First-principles data

When La3SnO [Pm-3m, No. 221] is calculated with DFT (r2SCAN), the volume is 25.9 Å³ per atom.
When Co4Zn [I4/m, No. 87] is calculated with DFT (r2SCAN), the volume is 11.3 Å³ per atom.
We ran DFT (r2SCAN) on NiGe2 [Pnnm] and found that its volume is 15.3 Å³ per atom.
When CdZnGeSe4 [I-4, No. 82] (-2.4% uniaxial strain parallel to [100]) is calculated with DFT (r2SCAN), the volume is 25.6 Å³ per atom.
When scheelite scandium vanadate (-1.5% biaxial strain parallel to (001)) is calculated with DFT (r2SCAN), the volume is 10.3 Å³ per atom. When unstrained ScVO4 (I41/amd) is measured, the volume is 11.72 Å³/atom (diffraction).
We ran DFT-PBEsol on In4As3Bi [P-43m, No. 215] and found that its volume is 30.5 Å³ per atom.
We ran PET-MAD-S 1.6 (machine-learned potential) on CdS [P3121] and found that its volume is 22.1 Å³ per atom. Experiment gives CdS (F-43m) a volume of 24.81 Å³/atom (diffraction).
When In4P2AsSb [P3m1, No. 156] is calculated with DFT (LDA), the volume is 27.9 Å³ per atom.
We ran LAK on InAgZn [P-6m2, No. 187] and found that its volume is 21.2 Å³ per atom.
We ran mBEEF on rhombohedral potassium niobium oxide [R3m, No. 160] and found that its volume is 13.4 Å³ per atom. In experiments on KNbO3 (P4mm), the volume is 12.98 Å³/atom (diffraction).
We ran DFT (LDA) on LaScNi2Ga2 [P-3m1, No. 164] and found that its volume is 17.3 Å³ per atom.
We ran DFT (r2SCAN) on NaAgPtCl6 [P312, No. 149] and found that its volume is 25.3 Å³ per atom.
When CsKSe [F-43m, No. 216] is calculated with PET-OMat-S+D3(BJ) (machine-learned potential), the volume is 43.6 Å³ per atom.
When WPdPt [Cmcm] is calculated with DFT (LDA), the volume is 14.5 Å³ per atom.
We ran hybrid DFT (HSE06) on LaB2C2 [I4/mcm, No. 140] and found that its volume is 11.5 Å³ per atom. In the lab, LaB2C2 (P4/mbm) shows a volume of 11.55 Å³/atom (diffraction).
We ran DFT-PBEsol on CaMn2P2 [P2_1/m, No. 11] (remark: doubtful) and found that its volume is 15.2 Å³ per atom.
We ran DFT (r2SCAN) on ordered Cd0.5Hg0.5S [I-42d, No. 122] (+0.5% biaxial strain parallel to (100)) and found that its volume is 25.8 Å³ per atom.
When AgAlSe2 [P-4m2] is calculated with vdW-DF3-opt1, the volume is 24.3 Å³ per atom. In the lab, AgAlSe2 (I-42d) shows a volume of 23.83 Å³/atom (diffraction).
We ran DFT-PBEsol on AgBiO2 [C2/m, No. 12] and found that its volume is 18.0 Å³ per atom.
When GaB2P3 [Imm2, No. 44] is calculated with PET-MAD-S 1.6 (machine-learned potential), the volume is 14.1 Å³ per atom.
We ran mBEEF on mercuric selenide [P4_2/mnm, No. 136] and found that its volume is 31.1 Å³ per atom. As measured, HgSe (F-43m) has a volume of 28.07 Å³/atom (diffraction).
We ran DFT-PBEsol on ScTl2InCl6 [R3, No. 146] and found that its volume is 30.5 Å³ per atom.
When WRu2Ni [P4/mmm] (-2% uniaxial strain along [001]) is calculated with MACE-MPA-0 (machine-learned potential), the volume is 13.5 Å³ per atom.
We ran DFT-PBEsol on ordered Hg0.5Zn0.5Se [P-4m2, No. 115] (under 1.5 GPa pressure) and found that its volume is 24.9 Å³ per atom.
When Sr2Lu2Cu2Se3S3 [Cm, No. 8] (+3% uniaxial strain parallel to [010]) is calculated with DFT-PBEsol, the volume is 21.9 Å³ per atom.
We ran PET-OMat-S (machine-learned potential) on Ti3MoWAl [I4/mmm, No. 139] and found that its volume is 16.2 Å³ per atom.
We ran MACE-MPA-0 (machine-learned potential) on D022 tantalum trialuminide (+2% biaxial strain parallel to (001)) and found that its volume is 15.8 Å³ per atom. Measurements on unstrained TaAl3 (I4/mmm) find a volume of 15.75 Å³/atom (293 K, diffraction).
When Ta2CrIr [P4/mmm, No. 123] is calculated with BLYP, the volume is 16.2 Å³ per atom.
When AlSnGe2C3N [Pm, No. 6] is calculated with DFT (LDA), the volume is 12.4 Å³ per atom.
We ran DFT-PBEsol on TiW [Pmm2, No. 25] and found that its volume is 16.0 Å³ per atom.
When RhCu2Al3 [P-3m1, No. 164] is calculated with hybrid DFT (HSE06), the volume is 13.2 Å³ per atom.
We ran DFT-PBEsol on Pd8Al [I4/mmm, No. 139] and found that its volume is 14.4 Å³ per atom.